Computed values

- CuZr2O5 [P-1]: DFT (r2SCAN) crystal density 5.97 g/cm^3, energy relative to competing phases 41 meV per atom, cohesive energy of the solid 6.64 eV atom⁻¹
- wurtzite BeO [P63mc]: r²SCAN+rVV10 volume per atom 7 Å³/atom [measured: volume = 6.90 Å³/atom (diffraction)]
- trigonal Mn$_3$Ta$_2$Zr$_2$ [P3m1, trigonal]: DFT (r2SCAN) bulk modulus K 120 GPa
- triclinic MoAgPO$_4$F$_2$ [P$\bar{1}$, triclinic]: r²SCAN+rVV10 volume per atom 15 Å³/atom
- hexagonal Al$_3$Ni$_2$Y(11$\bar{2}$1) slab [P6/mmm, hexagonal], no spin: DFT (r2SCAN) surface formation energy 1.9 J m⁻²
- W2O5I2 [C2/c]: r²SCANh calculated E$_g$^dir 1.08 eV, calculated band gap with SOC 0.78 eV, crystal density 6.35 g/cm^3, energy relative to competing phases 13 meV per atom
- cubic Al$_3$Mn$_2$(111) slab [P4$_1$32, cubic]: DFT (r2SCAN) E$_{vac}$ − E$_F$ 4.3 eV
- triclinic V$_3$CuSe$_6$ [P$\bar{1}$, triclinic], double counting: fixed, bands: r2scan, kelvin: 600: r²SCAN+DMFT at 600 K with a fixed double counting, paramagnetic DMFT gap in the paramagnetic phase 0.0 eV, largest long-time local moment (z component, paramagnetic DMFT) 1.26 μ_B, maximum DMFT instantaneous local moment √⟨m_z²⟩ 2.13 μ_B
- hexagonal Re$_6$ZrB$_3$ [P6$_3$mc, hexagonal]: DFT (r2SCAN) bulk modulus K 331 GPa
- Ta4SnAs5 [C2/m]: r²SCAN+rVV10 volume per atom 19 Å³/atom
- orthorhombic MnNiO$_2$ [Pmma, orthorhombic]: r²SCAN+U largest atomic magnetic moment 4.17 μ_B, μ_0M_s 0.00 T, energy of the lowest non-ferromagnetic order relative to the ferromagnetic state -133.2 meV per magnetic atom
- CrSi2O5 [C2/m]: r²SCAN+U ΔE$_f$ -2.7 eV atom⁻¹
- triclinic NiAl$_3$O$_8$H$_4$ [P$\bar{1}$, triclinic]: r²SCAN+U elastic shear modulus 101 GPa, modulus of elasticity 246 GPa
- tetragonal Be$_2$Mn$_2$Ba$_2$As$_2$Te$_3$ [I$\bar{4}$m2, tetragonal]: hybrid DFT (HSE06) calculated E$_g$^dir 1.25 eV, calculated band gap with SOC 1.11 eV
- orthorhombic IrMn$_2$ [Cmmm, orthorhombic]: DFT (r2SCAN) net magnetic moment μ 0.0 Bohr magnetons per atom
- orthorhombic BeCoW [Cmcm, orthorhombic]: DFT (r2SCAN) largest atomic magnetic moment 1.58 μ_B, μ_0M_s 0.62 T, abs(P(E$_F$)) 38 %, energy of the lowest non-ferromagnetic order relative to the ferromagnetic state 29 meV per magnetic atom